| crystal | space group | case | theory | cell volume per atom [Å³ per atom] | expt. |
|---|---|---|---|---|---|
| PtTl | P6/mmm | - | DFT-r2SCAN | 21.9 | - |
| calcite-type FeBO3 | R-3c | - | DFT-HSE06 | 8.9 | volume = 8.95 Å³/atom (diffraction) |
| face-centered cubic Zn | - | without spin polarization | DFT-r2SCAN | 14.3 | Zn (P63/mmc): volume = 15.21 Å³/atom (diffraction) |
| Ga5Al3O12 | P1 | - | DFT-HSE06 | 10.0 | - |
| Tc2Y | Pnma | - | DFT-r2SCAN | 18.5 | Tc2Y (P63/mmc): volume = 18.43 Å³/atom (diffraction) |
| Al4NiCaAs2 | R-3m | - | DFT-r2SCAN | 18.9 | - |
| CaBeAsP | P21/m | - | DFT-r2SCAN | 18.5 | - |
| Mg2Bi2Te5 | P-3m1 | - | r2SCAN+rVV10 | 31.2 | - |
| Ba3Se4 | C2/m | - | r2SCAN+rVV10 | 35.5 | - |
| SrYBi3Nb2O11Te | P21 | - | r2SCANh | 15.5 | - |
| NiAs-type VTe | - | - | DFT-r2SCAN | 23.1 | volume = 20.61 Å³/atom (diffraction) |
| SrTeO3 | P21/c | - | DFT-HSE06 | 17.4 | SrTeO3 (C2): volume = 17.89 Å³/atom (295 K, diffraction) |